Simulation summary

HfGe₃Si₂N₈ [Pm] by HSE06@PBE -> calculated band gap 3.76 eV
SnAl₂ZnO₆ [P3̄m1], +1% biaxial strain in the (0001) plane by B3LYP -> calculated band gap 0.34 eV
WMoO6 [Cmm2], +1.5% uniaxial strain along [001] by HSE06@PBE -> calculated band gap 2.60 eV
ordered In₀.₅Al₀.₅P₀.₅As₀.₅ [Pmm2] by GW (G0W0@PBE) -> calculated band gap 1.47 eV
Ga₂InP₃ [Cm], +2.25% uniaxial strain along [100], other dimensions held by HSE06@PBE -> calculated band gap 1.80 eV
spinel Cr₂CdO₄, spins ferromagnetic by PBE+U -> calculated band gap 3.00 eV
VGaC₂ [Cm] by rev-vdW-DF2 -> calculated band gap 0.30 eV
NbTi₃O₈ [P2/m], +3% biaxial strain in the (100) plane by r2SCAN+SOC -> calculated band gap 0.00 eV
NbW3Ge2Si6 [Cm] by PBE -> calculated band gap 0.00 eV
B₆N₅P [R32], at 1 GPa by rSCAN -> calculated band gap 2.09 eV
ordered Sb₂Se₂.₅S₀.₅, atomically thin sheet by PBE -> calculated band gap 1.01 eV
WVO₅ [I4mm], on the lattice of ZrWO5 by RPBE -> calculated band gap 0.00 eV
VLi₂Se₂ [P4̄m2], +6.75% shear strain between [001] and [100] by HSE06 -> calculated band gap 0.00 eV
ordered SnS₀.₆Se₁.₄ [P3m1] by HSE06@PBE -> calculated band gap 1.29 eV
SrPbSn2O6 [P4/mmm] by LAK -> calculated band gap 2.46 eV
CsNiCl3-type CdCsBr₃, -1% uniaxial strain along [11-20] by PW91 -> calculated band gap 2.89 eV [experiment: unstrained CdCsBr3 (P63/mmc): optical gap = 4.1 eV (experimental value quoted from earlier work)]
RhRu₅ [P3̄m1], +2.4% biaxial strain in the (0001) plane by PBE -> calculated band gap 0.00 eV
SiO2 [P6322], at 8 GPa by HSE06@PBE -> calculated band gap 7.48 eV [experiment: SiO2 (amorphous, fused silica) at ambient pressure: band gap = 9.0 eV (298 K)]
B1 CsBr by PBEsol+SOC -> calculated band gap 4.15 eV [experiment: CsBr (Pm-3m): band gap = 7.3 eV]
V₂TaN₃ [P6̄m2], on the lattice of TaNb2N3 by LDA -> calculated band gap 0.00 eV
InSc₄YN₆ [Cm] by AM05 -> calculated band gap 0.50 eV
GeSi2N4 [Pm], +2% biaxial strain in the (001) plane by PBEsol -> calculated band gap 2.99 eV
HfCuN₂ [P3m1], -3% uniaxial strain along [0001] by PBE -> calculated band gap 0.00 eV
4H-SiC, +1.6% uniaxial strain along [1-100] by HSE06 -> calculated band gap 3.11 eV [experiment: unstrained SiC (4H polytype, P63mc): band gap = 3.26 eV]